Calculated properties

HfTaC2 (P4/mmm) was studied in rev-vdW-DF2, where its volume equals 11.6 Å³/atom.
Within GW (G0W0 from PBE), RbKCl2 (P4/mmm) is found to have a theoretical lowest direct band-gap energy E<sub>dir</sub> of 7.524 eV.
ordered Sn<sub>0.5</sub>Si<sub>0.5</sub>Se<sub>2</sub> (C2) (-3% equibiaxial strain in (010)) was studied in PBEsol, where its distance from Si to its farthest first-shell neighbor equals 2.298 Å and its out-of-plane strain normal to (010) equals 2.205 %.
ordered AlSe<sub>0.75</sub>S<sub>0.25</sub> (P3m1) (-1.5% equibiaxial strain in (0001)) was studied in MACE-MPA-0+D3(BJ) (machine-learned potential), where its volume equals 23.2 Å³/atom.
A nanosheet of Mg<sub>2</sub>SnBr<sub>6</sub> (biaxially strained in plane by +1.5%) was studied in LDA, where its theoretical energy gap equals 2.83 eV.
Within PBEsol, ZrTa5CN5 (P3m1) is found to have a density of states N(E) averaged over approximately E<sub>F</sub> ± 0.4 eV of 0.256 states/eV per atom.
Within r2SCAN, LaBiAl2O6 (I-42m) (-0.5% uniaxial strain along [001]) is found to have a hole effective mass m<sub>h</sub>* harmonically averaged over directions of 1.299 m0, an E(ε) − E(0) of 0.235 meV per atom and a σ<sub>uniaxial</sub> (tensile > 0) of -1.275 GPa.
SiC (carborundum) (P-6m2) was studied in r2SCAN+rVV10 (remark: doubtful: it includes the strain energy of another functional's geometry), where its formation energy from the elements equals 1.09 eV per atom. Measurements on SiC (phase not stated) find a formation enthalpy of -65.3 kJ/mol (298 K, marked uncertain).
Mn2TaNbO7 (Cmc21) was studied in PBE+U, where its magnetization M equals 0.00 μB per atom.
Within PBEsol, In<sub>5</sub>PAs<sub>2</sub>Sb<sub>2</sub> (R3m) (remark: doubtful) is found to have a density of states N(E) averaged over approximately E<sub>F</sub> ± 0.2 eV of 0.039 states/eV per atom.
ordered Mg<sub>0.2</sub>Zn<sub>0.8</sub>S (I-4m2) was studied in LDA, where its theoretical energy gap equals 2.17 eV.
Within LDA, half-Heusler ZrCoSb is found to have a lowest optical phonon frequency at Γ (imaginary shown as negative) of 213.2 1/cm.
A nanosheet of ordered In<sub>0.5</sub>Ga<sub>0.5</sub>S (using the InGaSe<sub>2</sub> cell parameters) was studied in HSE06@PBE, where its theoretical energy gap equals 1.71 eV.
Within HSE06@PBE, HfSi<sub>3</sub>O<sub>8</sub> (P2/m) is found to have a theoretical lowest direct band-gap energy E<sub>dir</sub> of 3.654 eV.
Within rev-vdW-DF2, SnSe (tin(II) selenide) (F-43m) is found to have a volume of 38.1 Å³/atom. In the lab, SnSe (Fm-3m) shows a volume of 27.27 Å³/atom (diffraction).
4H hexagonal elemental silver (uniaxial [1-100] strain of +1.5%, laterally clamped) was studied in PBEsol (remark: without LO-TO splitting), where its highest Γ-point phonon frequency equals 175 1/cm.
Sr<sub>2</sub>TiPbO<sub>6</sub> (Amm2) was studied in PBEsol (remark: doubtful: it includes the strain energy of another functional's geometry), where its formation energy from the elements equals -2.43 eV per atom.
Bi (elemental bismuth) (P6<sub>3</sub>/mmc) was studied in LDA, where its density of states N(E) averaged over approximately E<sub>F</sub> ± 0.2 eV equals 0.596 states/eV per atom and its average Fermi velocity equals 12.46 10⁵ m/s.
Within r2SCAN, β-tridymite silicon dioxide (P6<sub>3</sub>/mmc) (at 2 gigapascals) (remark: doubtful) is found to have a hole effective mass m<sub>h</sub>* harmonically averaged over directions of 1.460 m0.
Within MACE-MPA-0 (machine-learned potential), YScAl<sub>2</sub>O<sub>6</sub> (P2<sub>1</sub>/c) (remark: without LO-TO splitting) is found to have a highest Γ-point phonon frequency of 792 1/cm.
PbF2 (Fm-3m) (-1.2% biaxial strain in the (001) plane) was studied in PBE, where its E(ε) − E(0) equals 2.159 meV per atom and its mean in-plane stress σ<sub>∥</sub> (positive = tensile) equals -1.260 GPa.
A nanosheet of ordered MoSe<sub>1.5</sub>S<sub>0.5</sub> was studied in HSE06@PBE, where its theoretical lowest direct band-gap energy E<sub>dir</sub> equals 2.115 eV.
Within r2SCAN, CSi<sub>5</sub> (Amm2) is found to have a volume of 16.7 Å³/atom.
Within PBE, L12 PdPt<sub>3</sub> ([110]–[001] shear strain: +2.4%) is found to have a density of states N(E) averaged over approximately E<sub>F</sub> ± 0.2 eV of 1.865 states/eV per atom, an E(ε) − E(0) of 1.931 meV per atom and a shear stress component of 1.755 GPa.
CdSiP<sub>2</sub> (cadmium silicon diphosphide) (P-4m2) (at 2 gigapascals) was studied in HSEsol, where its theoretical lowest direct band-gap energy E<sub>dir</sub> equals 1.234 eV. In the lab, CdSiP2 (chalcopyrite, I-42d) at ambient pressure shows a smallest direct gap of 2.71 eV (90 K, thermoreflectance).
Within PET-MAD-S 1.6 (machine-learned potential), rock-salt InAs (Fm-3m) is found to have a Hill-averaged shear modulus G<sub>H</sub> of 30.33 GPa, a polycrystalline Young's modulus (Hill) of 78.17 GPa, an energy difference ΔE with respect to the zincblende phase of 237.0 meV per atom, a Poisson's ratio from the Hill-averaged bulk and shear moduli of 0.289, a longitudinal acoustic velocity (polycrystalline average) of 3.860 km s⁻¹ and a speed of sound (shear waves, polycrystal) of 2.103 km s⁻¹. As measured, InAs (F-43m) has a shear modulus of 30.5 GPa (isotropic average), a Young's modulus of 74 GPa, a Poisson's ratio of 0.282 (isotropic average of measured elastic constants), a longitudinal speed of sound of 4.2 km/s and a transverse speed of sound of 2.35 km/s.
ZnPbSeTe (P3m1) was studied in HSE06, where its theoretical energy gap equals 1.21 eV.
ScYO3 (P3m1) was studied in SevenNet-0 (machine-learned potential), where its formation energy from the elements equals -3.48 eV per atom.
Cu2TlSe2O10 (C2/m) (+3% biaxial strain in the (001) plane, other dimensions held) was studied in LDA, where its E(ε) − E(0) equals 5.107 meV per atom and its mean in-plane stress σ<sub>∥</sub> (positive = tensile) equals 1.838 GPa.
Nb<sub>2</sub>RuCo (P4/mmm) was studied in MACE-MPA-0 (machine-learned potential) (remark: doubtful: it relaxed to a cell whose proportions differ from the given one's by over 8%), where its Hill-averaged shear modulus G<sub>H</sub> equals 44.12 GPa, its polycrystalline Young's modulus (Hill) equals 123.4 GPa, its Poisson's ratio from the Hill-averaged bulk and shear moduli equals 0.398, its longitudinal acoustic velocity (polycrystalline average) equals 5.278 km s⁻¹, its speed of sound (shear waves, polycrystal) equals 2.173 km s⁻¹ and its Debye temperature from elastic constants equals 294.5 K.
MoMg (Pm-3m) was studied in PBEsol, where its density of states N(E) averaged over approximately E<sub>F</sub> ± 0.2 eV equals 1.513 states/eV per atom and its average Fermi velocity equals 3.789 10⁵ m/s.
Within PBE, Mg<sub>2</sub>GeHfO<sub>6</sub> (Cc) is found to have a formation energy from the elements of -2.54 eV per atom.